Computed values

| formula | space group | system | method | remark | result | lab value |
|---|---|---|---|---|---|---|
| Mo3ReS5Se3 | P3m1, No. 156 | biaxially strained by +1.6% in the (0001) plane | DFT (PBE) | - | largest spin moment on one atom 0.377 μB | - |
| KMnSnF7 | Cmcm, No. 63 | - | DFT (r2SCAN) | - | largest spin moment on one atom 4.630 μB | - |
| RuNbO4 | Cmmm, No. 65 | under 15 GPa pressure | DFT (PBE) | doubtful | largest spin moment on one atom 0.026 μB | - |
| MnNiPO5 | C2/c | - | DFT (r2SCAN) | - | largest spin moment on one atom 3.800 μB | - |
| Ni3GaSn | R-3m | - | DFT (PBE) | - | largest spin moment on one atom 0.000 μB | - |
| Cu2SeSO8 | Amm2, No. 38 | biaxially strained by -3% in the (001) plane | DFT (PBEsol) | - | largest spin moment on one atom 0.645 μB; energy relative to the unstrained cell 10.45 meV/atom; mean in-plane stress, positive in tension -4.625 GPa | - |
| mawbyite (H2PbFe2As2O10) | - | magnetic ordering: ferromagnetic | DFT (PBE) | - | largest spin moment on one atom 3.803 μB | - |
| NiO | R-3m, No. 166 | - | DFT (PBE) | - | largest spin moment on one atom 1.369 μB | ordered moment 2 μB (rhombohedral, for Ni, neutron diffraction) |
| Pb2FeNbO6 | Pmm2, No. 25 | magnetic ordering: ferromagnetic | PBEsol+U | - | largest spin moment on one atom 4.143 μB | PbFe0.5Nb0.5O3 (alloy, rhombohedral perovskite, R3): ordered moment 2.55 μB (polycrystal, for Fe, 4.2 K, neutron diffraction) |
| Na3B2V3O12 | P31m, No. 157 | - | DFT (r2SCAN) | - | largest spin moment on one atom 0.000 μB | - |
| CeB6 | Pm-3m, No. 221 | +1% [111] uniaxial strain, lateral dimensions fixed | DFT (PBE) | - | largest spin moment on one atom 0.706 μB; energy relative to the unstrained cell 0.739 meV/atom; uniaxial stress, positive in tension 2.576 GPa | unstrained CeB6 (CaB6 type, Pm-3m): ordered moment 0.7 μB (for Ce, 1.3 K) |
| NaMnF4 | P21/c, No. 14 | magnetic ordering: ferromagnetic | DFT (r2SCAN) | - | largest spin moment on one atom 3.761 μB | NaMnF4 (P21/c): ordered moment 3.52 μB (for Mn, neutron diffraction) |
| CaNi2B2O6 | I-42m, No. 121 | - | DFT (r2SCAN) | - | largest spin moment on one atom 1.650 μB | - |
| Nb2Cr2Ni2C | I-4m2 | - | DFT (PBE) | - | largest spin moment on one atom 1.100 μB | - |
| orthorhombic LiMnO2 | - | biaxially strained by +1.5% in the (010) plane | DFT (r2SCAN) | - | largest spin moment on one atom 3.616 μB; energy relative to the unstrained cell 3.444 meV/atom; mean in-plane stress, positive in tension 4.159 GPa | LiMnO2 (Pmmn): ordered moment 3.69 μB (for Mn, at 11 K, by neutron diffraction, on a powder) |
| Li5CoO4 | Aea2, No. 41 | - | PBE+U | - | largest spin moment on one atom 2.980 μB | - |